First-principles data

Calculations on AlB2-type YB2 in P6/mmm with optB88-vdW yield a V/N of 12.1 Å³ per atom. Measurements on YB2 (P6/mmm) find a volume of 11.98 Å³/atom (diffraction).